First-principles data

Q: What does PBE+D3 give for trigonal SrGe2?
A: The volume is 25 Å³/atom.
Measurements on it find a volume of 25.11 Å³/atom (diffraction).